- orthorhombic MoCoSiGe (Pmm2): PET-OMat-S (machine-learned potential) bulk modulus K 178 GPa
- monoclinic HfSiC2 (Cm), biaxially strained by -1% in the (001) plane: PET-MAD-S 1.6 (machine-learned potential) volume per atom 11.8 Å3/atom
- CdMnZnS3 (Imm2), +1.5% biaxial strain in the (001) plane: PET-OMat-S+D3(BJ) (machine-learned potential) strain energy 1.674 meV per atom, average of the two in-plane principal stresses (tension taken as positive) 0.790 GPa
- trigonal ordered ZnS0.5Se0.5 (P3m1), +4.5% biaxial (0001) strain at constant perpendicular cell length: GLLB-SC calculated lowest direct band-gap energy E_dir 2.356 eV
- cubic Nb-Ir compound Nb3Ir (Pm-3n), biaxially strained by +2.4% in the (001) plane: PET-OMAD-S (machine-learned potential) volume per atom 17.2 Å3/atom; vs expt.: unstrained Nb3Ir (Pm-3n): volume = 16.89 Å³/atom (diffraction)
- trigonal SnO2 (tin oxide) (P3121): GGA-PBE calculated bandgap energy 1.90 eV; vs expt.: SnO2 (P42/mnm): band gap = 3.47 eV (298 K)
- L12 PdCu3 (Pm-3m): GGA-PBEsol (remark: doubtful) average vF 6.226 10⁵ m/s
- monoclinic YAlO3 (yttrium aluminum oxide) (Cm): GGA-PBEsol (remark: doubtful) harmonic mean of the directional hole effective masses 2.696 m0
- HfV3O8 (Immm), at 3 GPa: GGA-PBE lattice constant a 5.908 Å, unit-cell parameter b 6.493 Å, unit cell dimension c 6.578 Å, volumetric mass density 6.045 g/cm^3, average nearest-neighbor distance ⟨dNN⟩ 1.939 Å, average V-site bond length (6 nearest neighbors) 1.939 Å
- FePd3 (Pm-3m), on the lattice of FeCo3: PET-OMat-S (machine-learned potential) bulk modulus K 661 GPa; vs expt.: FePd3 (atomically ordered cubic (Cu3Au type), Pm-3m): bulk modulus = 188 GPa (single crystal, high-pressure single-crystal neutron diffraction)
- cubic NiSi2 (nickel silicide) (Fm-3m): GGA-PBEsol bulk modulus K 158 GPa
- cubic Li-In-Au-Sn compound LiInAuSn (F-43m): GGA-PBEsol min. optical phonon freq. at Γ (imag. as negative) 65.54 cm⁻¹
- NbSiC2 (R3m): PET-OMAD-S (machine-learned potential) min. optical phonon freq. at Γ (imag. as negative) 143.6 cm⁻¹
- rhombohedral LiInCl4 (lithium indium chloride) (R-3m), pressure: 4 GPa: PET-OMAD-S (machine-learned potential) volume per atom 20.3 Å3/atom
- rhombohedral InWAs3 (indium tungsten arsenide) (R-3c): PET-MAD-S 1.6 (machine-learned potential) volume per atom 21.9 Å3/atom
- HgZnS2 (P63mc), at 1.5 GPa: r2SCAN meta-GGA volume per atom 22.2 Å3/atom